CuZnGaS<sub>3</sub> (No. 20) by DD-r2SCANH with spin-orbit coupling → lowest direct band-to-band transition energy minus band gap in DD-r2SCANH 0.00 eV
SrSiO<sub>3</sub> (No. 19) by DFT (PBE) → mass density 3.69 g/cc, energy above the convex hull of competing phases 47 meV atom⁻¹, cohesive energy per atom 6.07 eV/atom; vs experiment: SrSiO3 (hexagonal SrSiO3): density = 3.65 g/cm³ (single crystal)
LuHf<sub>2</sub>Ir<sub>3</sub>Sn<sub>3</sub> (No. 119) by r2SCAN meta-GGA → total magnetic moment per atom 0.00 μ_B/atom
orthorhombic YFeO3 (Pnma) by r2SCAN+U → rigidity modulus 90.9 GPa, E-modulus 236 GPa
Ca2ThI6 (P2_1/m) by r2SCAN+rVV10 → energy above the convex hull of competing phases 27 meV atom⁻¹
RbPbF<sub>3</sub> (No. 62) by r2SCAN meta-GGA → calculated band-gap energy 4.29 eV
CaB<sub>2</sub>C<sub>2</sub> (No. 140) by r2SCAN meta-GGA → mass density 2.70 g/cc, cohesive energy per atom 6.37 eV/atom
rock salt KH by HSE06 hybrid DFT → calculated minimum direct energy gap 4.50 eV
LiNiRuO<sub>4</sub> (No. 74) by r2SCAN+U → mass density 5.15 g/cc, energy above the convex hull of competing phases 10 meV atom⁻¹, DOS(E<sub>F</sub>) 0.08 per eV per atom
FeCo<sub>4</sub>NiPt<sub>2</sub> (No. 123) by r2SCAN meta-GGA → total magnetic moment per atom 1.56 μ_B/atom
Ce<sub>3</sub>MnBi<sub>5</sub> (No. 193) by r2SCAN meta-GGA → atomic volume 29.3 Å³/atom; vs experiment: volume = 28.70 Å³/atom (193 K, diffraction)
ZrTiTe (No. 129) by r2SCAN+rVV10 → total magnetic moment per atom 0.00 μ_B/atom
RbAgZrTe<sub>3</sub> (No. 11) by r2SCAN+rVV10 → mass density 5.75 g/cc, energy above the convex hull of competing phases -45 meV atom⁻¹, cohesive energy per atom 3.87 eV/atom
Pt<sub>5</sub>In<sub>4</sub>Al<sub>2</sub> (No. 156) by r2SCAN meta-GGA → enthalpy of formation -0.65 eV/atom
Ta<sub>3</sub>MnFe<sub>2</sub> (No. 123) by r2SCAN meta-GGA → magnetic anisotropy field μ₀H_K calculated self-consistently with r²SCAN 30.1 T, dimensionless magnetic hardness calculated self-consistently with r²SCAN 7.53, upper bound on (BH)_max from self-consistent r2SCAN 14 kJ/m³, μ_0M (r2SCAN) 0.27 T
NHCl (No. 8) by r2SCAN+rVV10 → total magnetic moment per atom 0.00 μ_B/atom